{"compound": "hexagonal AlN (aluminum nitride)", "space_group": "P6̄m2, #187", "system": "at 3 GPa", "method": "DFT-r2SCAN", "remark": "without LO-TO splitting", "ω_max(Γ) [cm-1]": 400, "expt.": "AlN (F-43m): highest zone-centre phonon 646 cm⁻¹ (film, infrared spectroscopic ellipsometry)"}
{"compound": "monoclinic CSi₂O₆", "space_group": "C2, #5", "method": "SevenNet-l3i5 (machine-learned potential)", "remark": "without LO-TO splitting", "ω_max(Γ) [cm-1]": 1149}
{"compound": "tetragonal CdGe₄Se₂Te₃", "space_group": "I4mm, #107", "method": "PET-OMat-S (machine-learned potential)", "remark": "without LO-TO splitting", "ω_max(Γ) [cm-1]": 196}
{"compound": "IrPd2NiSi4", "space_group": "Pm", "method": "MACE-MPA-0 (machine-learned potential)", "remark": "without LO-TO splitting", "ω_max(Γ) [cm-1]": 399}